First-principles data

## In₂GaAs₃ (#119)
PET-OMat-S (machine-learned potential) results
cell volume per atom: 27.7 A^3/atom

## ordered InSb₀.₇₅P₀.₂₅ (#215)
LDA results
cell volume per atom: 31.6 A^3/atom

## Y₂O₃ (#132)
r2SCAN results
cell volume per atom: 16.0 A^3/atom
expt.: Y2O3 (Ia-3): volume = 14.87 Å³/atom (diffraction)

## ordered In₀.₂Ga₀.₈As (#44), +1% biaxial strain in the (001) plane
AM05 results
cell volume per atom: 24.6 A^3/atom

## ordered Ga₀.₈Al₀.₂N (#119)
PBE results
cell volume per atom: 11.5 A^3/atom

## CdCl₂ (#166)
PBE+D3(BJ) results
cell volume per atom: 25.0 A^3/atom
expt.: volume = 24.94 Å³/atom (diffraction)

## Mo₃InTe₃ (#176)
r2SCAN results
cell volume per atom: 26.3 A^3/atom

## DyY (#187)
LDA results
cell volume per atom: 28.8 A^3/atom

## Al2TaNbO8 (I-4)
PBE results
cell volume per atom: 9.8 A^3/atom

## ZnO
PBEsol+D3(BJ) results
cell volume per atom: 11.6 A^3/atom
expt.: volume = 11.90 Å³/atom (293 K, diffraction)

## Hg2Cd3S2Se3 (R3m)
AM05 results
cell volume per atom: 27.9 A^3/atom

## WCrGe2Si2 (Amm2), -2% biaxial strain in the (100) plane
PBE results
cell volume per atom: 13.4 A^3/atom